Calculated properties

According to DFT-r2SCAN, indium monoarsenide (InAs) has a formation energy from the elements of -0.39 eV atom⁻¹. In experiments on it, the formation enthalpy is -58.6 kJ/mol (298 K). At the LC-ωPBE level, B3 beryllium telluride (on the r2SCAN structure) shows a computed electronic band gap of 6.90 eV. As measured, it has a band gap of 2.8 eV (zinc blende, 300 K, indirect, optical reflection). According to DFT-PBEsol, Sc₂Cu₂Sr₃O₅S₂ [I4/mmm] has a cell volume per atom of 14.9 A^3/atom. As measured, Sc2Cu2Sr3O5S2 (I4/mmm) has a volume of 15.42 Å³/atom (diffraction). At the HSEsol level, spinel cobalt(II) chromite shows a total (electronic + ionic) dielectric constant of 9.8. According to AM05, In₃Ru [P4₂/mnm] has a cell volume per atom of 22.0 A^3/atom. According to vdW-DF3-opt2, tetraberyllium boride (Be₄B) [P4/nmm] has a single-crystal elastic constant C33 of 307 GPa, a single-crystal elastic constant C44 of 175 GPa and a single-crystal elastic constant C66 of 107 GPa. At the rVV10 level, MoAg₂I₄O₁₄ [C2/c] shows an a of 12.487 Å, a cell parameter along the b axis of 5.751 Å, a unit-cell parameter c of 17.608 Å and a lattice parameter β of 98.67 deg. At the DFT-PBEsol level, PbCsI₂Br [Pnma] shows a cell volume per atom of 43.9 A^3/atom. When PbCsI2Br (P21/m) is measured, the volume is 48.16 Å³/atom (295 K, diffraction).